Computed values

Calculations on C₁₆H₁₁IO (space group No. 1) with r²SCAN+rVV10+SOC yield an atomic volume of 11 Å³/atom.
With PET-MAD-S 1.6 (machine-learned potential), we obtain for SrMgPd2Cd (space group I-4m2) an atomic volume of 22 Å³/atom.
With r2SCAN, we obtain for Pd₃Se₄ (space group No. 12) (ε_[100] = -1%, uniaxial) an atomic volume of 20 Å³/atom.
Calculations on Co₃V (space group No. 194) (ε_biax = -1.5% in the (0001) plane) with PBEsol yield an atomic volume of 10 Å³/atom. In the lab, unstrained Co3V (P6/mmm) shows a volume of 11.21 Å³/atom (diffraction).
With vdW-DF2, we obtain for Ca₃GeO₅ (space group No. 215) (ε_biax = -1% in the (001) plane) an electron band mass of 0.43 m0.
Calculations on Al₅Rh₂Ta (space group No. 139) with TPSS (remark: doubtful: it includes the strain energy of another functional's geometry) yield a formation enthalpy of -0.7 eV atom⁻¹.
Calculations on PS2 (space group P-3m1) with HSE06+D3(BJ) yield an atomic volume of 17 Å³/atom.
With SCAN, we obtain for FeI3 (space group P63/mcm) (on the lattice of RuI3) a spin polarisation of the electronic states near the Fermi level of -6.86 % and a largest atomic spin magnetic moment of 3.669 μB.
With SevenNet-l3i5 (machine-learned potential), we obtain for Ni₂KSe₂ (space group No. 139) (in the KNi₂S₂ lattice) a VRH shear modulus G of 10.64 GPa, a VRH-averaged elastic modulus E of 29.52 GPa, an elastic stiffness coefficient c11 of 63.61 GPa, an elastic stiffness coefficient c12 of 55.27 GPa, an elastic stiffness coefficient c13 of 41.59 GPa and an elastic stiffness coefficient c33 of 39.02 GPa.
With HSE06, we obtain for Cu₂MgSiTe₄ (space group No. 38) a calculated energy gap of 0.0 eV.
Calculations on GaInSc₂N₄ (space group No. 6) with HLE17 yield a calculated energy gap of 2.0 eV.
Calculations on C₄H₂₀Cl₆Ir₂O₆ (space group No. 2) (ε_[100] = -3%, uniaxial) with HSE06+D3 yield a lattice parameter a of 6.918 Å, a unit-cell edge length b of 7.440 Å, a length of lattice vector c of 8.691 Å, a density of 3.047 g/cc, an average nearest-neighbor distance ⟨dNN⟩ of 1.286 Å and a smallest first-neighbour distance of carbon of 1.081 Å. As measured, C4H20Cl6Ir2O6 (P-1) has a = 7.144, b = 7.488, c = 8.636 Å (single crystal, 100 K, single-crystal X-ray diffraction, on the paper's own axes).
Calculations on VRuCoCd (space group P4mm) with LDA (remark: doubtful) yield an average Fermi velocity of 2.353 10⁵ m/s.
With PBEsol, we obtain for IrGe4 (space group P3121) (-4.5% biaxial strain in the (0001) plane, other dimensions held) a calculated energy gap of 0.0 eV.
Calculations on W₅Ta₄Cu (space group No. 123) with r2SCAN yield a reflectance at 589 nm of 60.15 %, an index of refraction at 589 nm of 2.909, an extinction coefficient κ (λ = 589 nm) of 3.731, an index of refraction at 193 nm of 1.782 and an extinction coefficient κ (λ = 193 nm) of 3.090.
With HSE06, we obtain for TaTi3Si4C8 (space group R3m) (at 6 GPa) a calculated energy gap of 0.0 eV.